We ran r²SCAN on a (10-11) film of RhPt (about 9 Å thick ({533} on the underlying cubic axes)) and found that its calculated VBM–CBM gap is 0.00 eV.

We ran rVV10 on Al2B5N7 (Cm, monoclinic) and found that its lattice constant a is 4.455 angstrom, its unit-cell parameter b is 18.47 angstrom and its c-axis lattice parameter is 3.200 angstrom.

When a neutral Se-on-Pd antisite (12-fold site) in Pd5SnSe (P4/mmm) (28-atom cell, from the pure elements) is calculated with PET-OMat-S (machine-learned potential), the E_form is 1.41 eV.

When RuCo5Al6 (Cmmm) is calculated with GGA-PBEsol, the density of electronic states g(E) within roughly 0.4 eV on either side of the Fermi level is 0.364 states/eV per atom, the GH is 130.6 GPa, the VRH-averaged elastic modulus E is 321.1 GPa, the VRH Poisson's ratio is 0.230, the polycrystalline P-wave velocity is 7.479 km/s and the transverse acoustic velocity vT in polycrystalline form is 4.432 km/s.

We ran r²SCAN+SOC on Nb substituting for W (site 2 of 2) in HfW3C4 (P-1) (1 in 12) (remark: doubtful: the cells may differ in a second way, such as a distortion that only some of them made, so their differences needn't come from the stated change) and found that its density of electronic states g(E) within roughly 0.4 eV on either side of the Fermi level is 0.286 states/eV per atom.

When the (11-20) surface plane of Mo2NiRu3 (P3m1, trigonal) (film thickness 6.8 Å) is calculated with r²SCAN+rVV10, the density of electronic states g(E) within roughly 0.2 eV on either side of the Fermi level is 1.188 states/eV per atom.

When a (100) film of RuZn3 (about 7 Å thick, with Ag for the outermost Zn) is calculated with r²SCAN (remark: doubtful), the work function is 4.44 eV.

When the neutral point defect Al(Co) in AlCo2Ge (P4/mmm, tetragonal) (32-atom supercell) is calculated with HSE, the density of electronic states g(E) within roughly 0.4 eV on either side of the Fermi level is 0.274 states/eV per atom.

We ran LDA on the (001) surface of RuCoAl (Cmcm) (10.6 Å film) and found that its density of electronic states g(E) within roughly 0.2 eV on either side of the Fermi level is 1.269 states/eV per atom, its near-EF spin polarization is -16.17 % and its maximum atom-resolved spin moment is 1.392 μB.

When the point defect Bi(Co) in L21 AlCo2Nb (substituted fraction x = 1/16) is calculated with GGA-PBEsol, the density of electronic states g(E) within roughly 0.4 eV on either side of the Fermi level is 0.700 states/eV per atom, the near-EF spin polarization is -18.06 %, the net spin magnetization integrated over the cell is 13.3 μB and the maximum atom-resolved spin moment is 0.970 μB.

We ran HSE on the point defect Co(Ru) in LaPdRuY (F-43m, cubic) (substituted fraction x = 1/8) and found that its density of electronic states g(E) within roughly 0.4 eV on either side of the Fermi level is 0.418 states/eV per atom.

We ran GGA-PBEsol on Y substituting for W (site 2 of 2) in monoclinic WO3 (P21/c) (1 in 8) and found that its calculated widest DOS gap near the Fermi level EF is 1.326 eV and its calculated energy gap between occupied and unoccupied states is 0.000 eV. In experiments on WO3 (P21/c), the band gap is 2.7 eV (n-type).

When the neutral point defect F(i) in ordered Sn0.4375Si0.0625Ge0.5 (P1, triclinic) (32-site supercell, all Δμ = 0 relative to the elemental phases) is calculated with r²SCAN (remark: doubtful), the E_form is -2.68 eV.

We ran PET-OMat-S (machine-learned potential) on CrHfP (P-62m, hexagonal) and found that its B0 is 190 GPa.

When CrNi4 (I4/m, tetragonal) is calculated with GGA-PBEsol, the density of electronic states g(E) within roughly 0.2 eV on either side of the Fermi level is 1.258 states/eV per atom.

We ran r²SCAN on the (110) surface of CaBi2O4 (C2/m) (13.3 Å film) and found that its E_vac − E_VBM is 5.83 eV.

We ran BEEF-vdW on CuSr (R-3m, rhombohedral) (remark: doubtful) and found that its mean magnitude of the group velocity on the Fermi surface is 4.375 10⁵ m/s.

When the point defect Al(Mg) (site 3 of 3) in Mg5Pd4Sn (P4/mmm, tetragonal) (substituted fraction x = 1/20) is calculated with SevenNet-l3i5 (machine-learned potential), the substitution energy is 0.06 eV.

When the (100) surface plane of NbW8 (I4/mmm, tetragonal) (film thickness 14.3 Å) is calculated with GGA-PBEsol, the surface formation energy is 4.38 J/m^2.

We ran r²SCAN+D3(BJ) on a sheet of InSe3Y (R3m, rhombohedral) (1-layer) (remark: doubtful) and found that its E_vac − E_VBM is 5.10 eV.

When a neutral vanadium-on-Ga antisite defect (site 2 of 2) in Ga3SnV12 (Pmmm, orthorhombic) (32-site supercell, all Δμ = 0 relative to the elemental phases) is calculated with GGA-PBEsol, the E_form is 0.48 eV.

When Cd substituting for Cu (site 2 of 5) in Co3Ag4Cu5 (P3m1) (20% Cd) is calculated with HISS, the density of electronic states g(E) within roughly 0.4 eV on either side of the Fermi level is 0.237 states/eV per atom, the near-EF spin polarization is -7.62 % and the maximum atom-resolved spin moment is 2.393 μB.

We ran PET-MAD-S 1.6 (machine-learned potential) on HgPb5Te6 (C2/m, monoclinic) and found that its GH is 15.66 GPa, its VRH-averaged elastic modulus E is 41.36 GPa, its VRH Poisson's ratio is 0.320, its polycrystalline P-wave velocity is 2.699 km/s, its transverse acoustic velocity vT in polycrystalline form is 1.388 km/s and its Debye temperature ΘD from the average sound velocity is 142.7 K.

When the point defect Sb(Nb) (site 2 of 2) in MnNb3Se6 (P6_322, hexagonal) (substituted fraction x = 1/12) is calculated with GGA-PBEsol, the lattice constant a is 6.033 angstrom, the c-axis lattice parameter is 12.62 angstrom, the average of the 6 shortest interatomic distances from the doping site is 2.788 angstrom and the atomic volume change ΔΩ/Ω0 is 1.703 %.

When the neutral point defect Hf(Mg) in HfMgSc2 (P4/mmm, tetragonal) (48-site supercell, all Δμ = 0 relative to the elemental phases) is calculated with mBEEF (remark: doubtful: it includes the strain energy of another functional's geometry), the E_form is 1.43 eV.

When AuInNiSn (C2/m, monoclinic) is calculated with MACE-MPA-0 (machine-learned potential), the wavenumber of the lowest-lying optical phonon at the Brillouin zone centre (negative if imaginary) is 52.72 cm⁻¹.

When magnesium metavanadate (MgV2O6) (C2/m, monoclinic) is calculated with r²SCAN (remark: doubtful: this method may have relaxed the cell to another structure than the given one), the B0 is 44 GPa.

When the point defect Cl(O) (site 3 of 4) in shortite C3Ca2Na2O9 (x_Cl = 5.56%) is calculated with r²SCAN0, the calculated widest DOS gap near the Fermi level EF is 4.702 eV, the calculated energy gap between occupied and unoccupied states is 4.702 eV, the net spin magnetization integrated over the cell is 1 μB and the maximum atom-resolved spin moment is 0.223 μB. As measured, undoped C3Ca2Na2O9 (Amm2) has an optical gap of 6.05 eV (powder, UV cutoff edge in diffuse reflectance).

When the (001) surface of Sc8Ta (I4/mmm) (4.5 Å film) is calculated with r²SCAN, the density of electronic states g(E) within roughly 0.2 eV on either side of the Fermi level is 1.985 states/eV per atom.

When Co substituting for Nb in Nb3Ir (Pm-3n) (1 in 24) is calculated with rev-vdW-DF2, the density of electronic states g(E) within roughly 0.4 eV on either side of the Fermi level is 0.830 states/eV per atom.

When a neutral C vacancy (next to 3 Hf and 3 Ta) in Hf5Ta2C7 (P-1) (28-atom cell, from the pure elements) is calculated with r²SCAN+D3(BJ)-ATM (remark: doubtful: it includes the strain energy of another functional's geometry), the E_form is 1.55 eV.

When CuFSeSr (P4/nmm, tetragonal) is calculated with DD-r²SCANH, the calculated widest DOS gap near the Fermi level EF is 3.101 eV and the calculated energy gap between occupied and unoccupied states is 3.101 eV. Measurements on CuFSeSr (P4/nmm) find a band gap of 2.8 eV (film, UV-vis-NIR optical transmission).